First-principles data

1. O8TiV3 (P2/m), (001) in-plane biaxial strain of -2.25%: DFT (PBEsol) net spin moment 0.24 μB/atom
2. MoSe2, sheet: MACE-MPA-0 (machine-learned potential) (remark: without LO-TO splitting) maximum zone-center phonon frequency (no LO-TO splitting) 332 cm^-1
3. HfTe5 (hafnium pentatelluride) (Cmcm): HSE06 hybrid DFT (remark: doubtful: the step to a band edge, which was taken from another method's bands, may not hold here) calculated VBM–CBM gap 0.00 eV [experiment: band gap 0.01 eV (single crystal, 4.2 K, magneto-infrared Landau level spectroscopy)]
4. MnZn3 (Pm-3m): SevenNet-0 (machine-learned potential) (remark: not the ground state) mean atomic volume 13.8 Å^3/atom [experiment: volume 14.38 Å³/atom (diffraction)]